optB88-vdW run on C20H12F2N4O4 (C2/c) finished: calculated E_g^dir = 1.470 eV
DFT (r2SCAN) run on InGaN2 (R-3m) finished: calculated E_g^dir = 1.157 eV [expt.: In0.5Ga0.5N (alloy, wurtzite, P63mc): band gap = 1.75 eV (film, 295 K, optical absorption)]
HSE06+D3(BJ) run on Si2HCl5 (P21/c, #14), at 1.5 gigapascals finished: calculated E_g^dir = 5.930 eV, hole effective mass (harmonic mean over directions) = 2.310 m_e
DD-RSH-CAM run on C2H2N4O12 (P21/c, #14), -2.4% equibiaxial strain in (010) finished: calculated E_g^dir = 9.281 eV
r²SCANh run on Cs4CdZnGe2 (C2/m), +1.5% biaxial strain in the (001) plane finished: calculated E_g^dir = 0.954 eV
PBEsol+D3(BJ) run on 3R-Lu2CCl2, -2% axial strain in the [1-100] direction finished: calculated E_g^dir = 0.811 eV
r²SCAN0 run on rubidium tribromide (RbBr3) (R-3m, #166) finished: calculated E_g^dir = 4.585 eV
DFT (LDA) run on HfMnIrSn (F-43m) (remark: doubtful: the gap is so narrow that the bands may be crossed or inverted) finished: calculated E_g^dir = 0.110 eV
HSE06+D3(BJ) run on Ti3PtS8 (P-3m1, #164) finished: calculated E_g^dir = 1.204 eV
vdW-DF3-opt2 run on Pb6STe5 (C2/m, #12), +2% equibiaxial strain in (010) finished: calculated E_g^dir = 0.724 eV
HSE06+D3 run on C3S8 (P-1, #2), at 1 gigapascals finished: calculated E_g^dir = 2.648 eV, hole effective mass (harmonic mean over directions) = 1.399 m_e
rSCAN run on cadmium indium sulfide (CdIn2S4) (R-3m, #166), lattice parameters set to CdBi2S4 values finished: calculated E_g^dir = 1.237 eV [expt.: unstrained CdIn2S4 (spinel, Fd-3m): smallest direct gap = 2.62 eV (300 K, allowed transition, optical)]
DFT-PBEsol run on C40 molybdenum disilicide, +1.6% biaxial (10-10) strain at constant perpendicular cell length (remark: doubtful: the gap is so narrow that the bands may be crossed or inverted) finished: calculated E_g^dir = 0.524 eV
r²SCAN0 run on kesterite-type CZTSe finished: calculated E_g^dir = 1.606 eV [expt.: band gap = 1.0 eV]
hybrid DFT (HSE06) run on MgBi2O4 (C2/m, #12) finished: calculated E_g^dir = 3.309 eV
r²SCANh run on Cd4Zn2S3Te3 (P3m1, #156) finished: calculated E_g^dir = 1.081 eV
hybrid DFT (HSE06) run on Au2CdSiSeTe3 (P1, #1) finished: calculated E_g^dir = 1.347 eV
rVV10 run on C6H2B2Cl2Se4 (P-1, #2) finished: calculated E_g^dir = 2.685 eV
hybrid DFT (HSE06) run on Cs2PoI6 (Fm-3m, #225) finished: calculated E_g^dir = 2.591 eV
hybrid DFT (HSE06) run on Al2InAs3 (Cmc21, #36), uniaxial [001] strain of +1.5%, laterally clamped finished: calculated E_g^dir = 1.823 eV, strain energy = 2.441 meV atom⁻¹, longitudinal stress in uniaxial tension (+) or compression (−) = 2.100 GPa
r²SCAN+D4 run on bismuth selenoiodide (BiSeI) (P21/m, #11) finished: calculated E_g^dir = 1.829 eV [expt.: BiSeI (Pnma): smallest direct gap = 1.39 eV (film, room-temperature photoluminescence peak)]
GW (G0W0@r²SCAN) run on Cd5STe4 (Imm2, #44) finished: calculated E_g^dir = 1.573 eV
hybrid DFT (HSE06) run on In4Al3Sb7 (R3m, #160), R3m-ordered, unlike-pair fraction 29% finished: calculated E_g^dir = 0.940 eV
TASK run on C10H8BrAs3O2 (P21/m, #11) finished: calculated E_g^dir = 2.190 eV
sX-LDA run on Be2Si2P3Sb (C2, #5) finished: calculated E_g^dir = 1.115 eV, hole effective mass (harmonic mean over directions) = 0.307 m_e
hybrid DFT (HSE06) run on Cd2SeTe (P3m1, #156) finished: calculated E_g^dir = 1.043 eV
LDA+U run on Ti4Co3IrAs4 (P-43m, #215) finished: calculated E_g^dir = 0.777 eV
DFT-PBEsol run on LiHTe (Pmc21, #26) finished: calculated E_g^dir = 1.876 eV
WC run on AlIn2GaP3Sb (Pm, #6), -0.8% equibiaxial strain in (001) finished: calculated E_g^dir = 0.420 eV
r²SCANh run on Ge3O4 (Pbam, #55) finished: calculated E_g^dir = 2.470 eV
B3LYP run on Ta2MoO8 (Cmm2, #35) finished: calculated E_g^dir = 3.091 eV
HLE17 run on yttrium trihydride (YH3) (Pmmn, #59) finished: calculated E_g^dir = 2.018 eV [expt.: YH3 (hexagonal, P-3c1): band gap = 2.6 eV]